According to r2SCAN meta-GGA, γ''-NbNi₃ has a volume of 12.1 Å³ per atom. Experimentally, it has a volume of 12.14 Å³/atom (diffraction).
According to r²SCAN+rVV10, ClRhTe (No. 12) has a volume of 23.9 Å³ per atom.
According to r²SCAN+rVV10, AgHfRbTe₃ (No. 11) has a volume of 31.8 Å³ per atom. Measurements on it find a volume of 31.51 Å³/atom (diffraction).
At the r2SCAN meta-GGA level, Sc₃Tc (No. 123) shows a volume of 21.2 Å³ per atom.
At the r2SCAN meta-GGA level, CoIn₂Zr₆ (No. 189) shows a volume of 21.6 Å³ per atom.
According to r²SCAN+D4, AtLuO (No. 12) has a volume of 25.9 Å³ per atom.
At the HSE06+D3 level, WO2I2 (Imm2) shows a volume of 24.2 Å³ per atom.
According to vdW-DF-cx, BaClKSe (No. 160) has a volume of 34.3 Å³ per atom.
At the r²SCAN+rVV10 level, BeKLuS₃ (No. 63) shows a volume of 22.1 Å³ per atom.
At the r2SCAN meta-GGA level, lithium zinc arsenide (No. 129) shows a volume of 17.4 Å³ per atom.
According to r2SCAN meta-GGA, P₂Pt₅ (No. 15) has a volume of 15.5 Å³ per atom.
According to r²SCAN+rVV10, CsAlAs2O7 (P21/c) has a volume of 14.4 Å³ per atom.
According to r2SCAN meta-GGA, anti-ReO3-type sodium nitride has a volume of 26.1 Å³ per atom. In experiments on Na3N (Pm-3m), the volume is 26.37 Å³/atom (293 K, diffraction).
At the optB86b-vdW level, Bi4Po3 (R-3m) shows a volume of 36.0 Å³ per atom.
At the GGA-PBE level, AlLiZn₂ (No. 225) shows a volume of 15.1 Å³ per atom.
According to GGA-PBEsol, Be₃Cu₂Ti (No. 191) has a volume of 10.6 Å³ per atom.
At the r2SCAN meta-GGA level, Cu₂P₂Th (No. 62) shows a volume of 17.1 Å³ per atom. Experimentally, Cu2P2Th (P-3m1) has a volume of 18.18 Å³/atom (diffraction).
According to r²SCAN+rVV10, BFTi (No. 164) has a volume of 10.1 Å³ per atom.
At the r2SCAN meta-GGA level, lithium orthovanadate (No. 186) shows a volume of 10.4 Å³ per atom. Experimentally, Li3VO4 (Pmn21) has a volume of 10.65 Å³/atom (diffraction).
At the r2SCAN meta-GGA level, ordered Ba₀.₅Sr₀.₅ (No. 227) shows a volume of 60.3 Å³ per atom.
At the r²SCAN+rVV10 level, Ga₂InSe₃ (No. 12) shows a volume of 26.2 Å³ per atom.
According to r2SCAN meta-GGA, BS₂Ta₂ (No. 164) has a volume of 17.1 Å³ per atom.
According to r2SCAN meta-GGA, Pt₂Rb (No. 227) has a volume of 20.5 Å³ per atom.
At the r²SCAN+rVV10 level, O₆RhSc₃ (No. 146) shows a volume of 11.3 Å³ per atom.
At the r²SCAN+rVV10 level, Br₂Sr₇Tl₆ (No. 225) shows a volume of 35.4 Å³ per atom.
At the r²SCAN+rVV10 level, CdGeHgTe₄ (No. 82) shows a volume of 32.7 Å³ per atom.
At the r2SCAN meta-GGA level, Cu₅K₂Te₅ (No. 63) shows a volume of 25.9 Å³ per atom.
At the GGA-PBEsol level, NaLaRhH6 (Pmmm) shows a volume of 10.5 Å³ per atom.
At the r2SCAN meta-GGA level, MnPu2N3 (Immm) shows a volume of 13.2 Å³ per atom.
According to r²SCAN+rVV10, HgReO4 (R-3) has a volume of 18.7 Å³ per atom.
According to r2SCAN meta-GGA, ordered Zr₀.₅Ti₀.₅H (No. 47) has a volume of 11.5 Å³ per atom.
According to r2SCAN meta-GGA, Rh4Ge3Te5 (R3) has a volume of 20.6 Å³ per atom.